Crystal & Symmetry & Case & Theory & Remark & Result & measured \\
\hline
Co3NiSi8 & Pm-3m & -1% uniaxial strain along [110] & DFT-r2SCAN & - & cell volume per atom 12.5 Å3/atom & - \\
trigonal SnTe4Zr & P-3m1, No. 164 & +0.5% biaxial strain in the (0001) plane & r2SCAN+D3(BJ) & - & cell volume per atom 32.0 Å3/atom & - \\
tetragonal Ag4Sc & I4/m, No. 87 & - & DFT-PBEsol & - & calculated density 9.212 g/cm3; mean nearest-neighbour distance 2.881 Å; lattice parameter a 6.523 Å; cell length c 4.037 Å; average Ag-site bond length (12 nearest neighbors) 2.896 Å & a = 6.574, c = 4.069 Å (MoNi4 type (D1a), powder) \\
trigonal CuMnTe2 & P-3m1, No. 164 & - & DFT-PBE & - & cell volume per atom 22.0 Å3/atom & - \\
cubic La3Sn & Pm-3m, No. 221 & - & DFT-PBEsol & - & cell volume per atom 30.9 Å3/atom & volume = 33.65 Å³/atom (diffraction) \\
trigonal Re2SeSn2Te7 & P3m1, No. 156 & - & DFT-PBEsol & - & DOS within ~0.4 eV of EF 0.687 states/eV per atom & - \\
monoclinic CuPt & C2/m, No. 12 & C2/m order & DFT-PBEsol & - & calculated density 16.04 g/cm3; mean nearest-neighbour distance 2.655 Å; lattice parameter a 4.608 Å; lattice parameter b 8.009 Å; cell length c 4.625 Å; β (conventional cell) 109.8 degrees & CuPt (rhombohedral mineral, R-3m): density = 15.63 g/cm³ (calculated from X-ray cell) \\
cubic In & Pm-3m, No. 221 & - & optB88-vdW & - & cell volume per atom 30.0 Å3/atom & In (I4/mmm): volume = 26.14 Å³/atom (diffraction) \\
tetragonal BaO6SrZr2 & P4/mmm, No. 123 & at 2 GPa & DFT-PBE & doubtful & directional harmonic mean hole mass ⟨1/mh*⟩⁻¹ 1.250 mₑ & - \\
Ti2Ga & P63/mmc & +2% uniaxial strain along [11-20] & DFT (LDA) & - & theoretical band gap 0.00 eV & - \\
hexagonal GaP & P63/mmc, No. 194 & - & GFN1-xTB (tight binding) & doubtful: it relaxed to a cell whose proportions differ from the given one's by over 8% & cell volume per atom 30.7 Å3/atom & GaP (F-43m): volume = 20.24 Å³/atom (diffraction) \\
trigonal GeSi3 & P3m1, No. 156 & +1% biaxial strain in the (10-10) plane & GW (G₀W₀@PBE) & - & theoretical smallest direct gap 1.154 eV & - \\
cubic AlCr4CuS8 & F-43m, No. 216 & +2% uniaxial strain along [111], other dimensions held & DFT-PBE & - & mean nearest-neighbour distance 2.337 Å; shortest center-to-vertex distance in the Al coordination polyhedron 2.306 Å; largest Al–ligand distance in the first coordination shell 2.323 Å & - \\
tetragonal Ge2HfO8Sn & I-4, No. 82 & -0.8% uniaxial strain along [001] & DFT-PBEsol & - & average transverse strain 0.187 % & - \\
tetragonal Al2BaHfO6 & P4/mmm, No. 123 & - & DFT-PBE & - & theoretical smallest direct gap 2.600 eV & - \\
monoclinic HfPtSe2Te2 & P2/m, No. 10 & at 4 GPa & PBE+D3(BJ) & - & DOS within ~0.2 eV of EF 0.352 states/eV per atom & - \\
CrB-type ScSi & - & - & DFT-PBE & - & cell volume per atom 18.1 Å3/atom & - \\
gamma-Ge3N4 & Fd-3m & at 6 GPa & DFT-PBEsol & - & cell volume per atom 9.7 Å3/atom & - \\
cubic AuLiMgSn & F-43m, No. 216 & - & PW91 & - & DOS within ~0.2 eV of EF 0.185 states/eV per atom; mean Fermi velocity ⟨vF⟩ 8.626 10⁵ m/s & - \\
monoclinic STe7W4 & Cm, No. 8 & - & HSE06@PBE & - & theoretical smallest direct gap 1.181 eV & - \\
orthorhombic I4PTl & Cmmm, No. 65 & - & revPBE+D3(BJ) & - & E_form -0.46 eV atom⁻¹ & - \\
rhombohedral Al4GaP5 & R3m, No. 160 & - & GFN1-xTB (tight binding) & - & modulus of rigidity (Hill average) 38.19 GPa; Young's modulus (Voigt–Reuss–Hill average) 96.64 GPa; elastic stiffness constant C11 127.2 GPa; elastic stiffness constant C12 43.25 GPa; elastic stiffness constant C13 35.40 GPa; elastic stiffness constant C33 135.0 GPa & - \\
AgAl & R-3m & -1% uniaxial strain along [1-100] & PW91 & - & theoretical band gap 0.00 eV & - \\
1T-CrSe2 & - & +1.5% biaxial strain in the (0001) plane, other dimensions held & DFT (LDA) & - & DOS within ~0.2 eV of EF 0.651 states/eV per atom; mean Fermi velocity ⟨vF⟩ 3.264 10⁵ m/s; spin polarization around the Fermi energy 74.91 %; largest single-site spin moment (m_max) 2.323 μ_B; strain energy 4.194 meV atom⁻¹; average in-plane normal stress (+ tensile, − compressive) 2.319 GPa & - \\
orthorhombic AsF8Ta & Cmmm, No. 65 & - & PBE+D3(BJ) & - & largest Ta–ligand distance in the first coordination shell 1.955 Å & - \\
trigonal Ge3Si2Sn & P3m1, No. 156 & +1% biaxial strain in the (0001) plane & PET-OMAD-S (machine-learned potential) & - & cell volume per atom 23.8 Å3/atom & - \\
BiSbSTe2 & R3m & - & DFT (LDA) & - & minimum optical phonon frequency ω_min at the Γ point (imaginary modes negative) 45.14 cm-1 & - \\
rhombohedral NbO6Pb2Ti & R3m, No. 160 & - & r2SCAN+rVV10 & doubtful: it includes the strain energy of another functional's geometry & E_form -2.44 eV atom⁻¹ & - \\
orthorhombic NiPtSi2 & Pmn21, No. 31 & -0.5% uniaxial strain along [010] & DFT-PBEsol & - & DOS within ~0.2 eV of EF 0.266 states/eV per atom; strain energy 0.220 meV atom⁻¹; uniaxial normal stress (compression negative) -0.887 GPa & - \\
orthorhombic Si2Sn2SrTa & Amm2, No. 38 & - & LDA (VWN) & - & theoretical band gap 0.00 eV & - \\
trigonal AgAlCu & P3m1, No. 156 & -2.4% uniaxial strain along [0001] & DFT-PBEsol & - & lattice parameter a 2.832 Å; cell length c 6.255 Å; calculated density 7.584 g/cm3; mean nearest-neighbour distance 2.575 Å; shortest center-to-vertex distance in the Al coordination polyhedron 2.516 Å; largest Al–ligand distance in the first coordination shell 2.832 Å & - \\
monoclinic Ag5NiSn2 & Pm, No. 6 & - & PET-OMat-S (machine-learned potential) & - & cell volume per atom 18.3 Å3/atom & - \\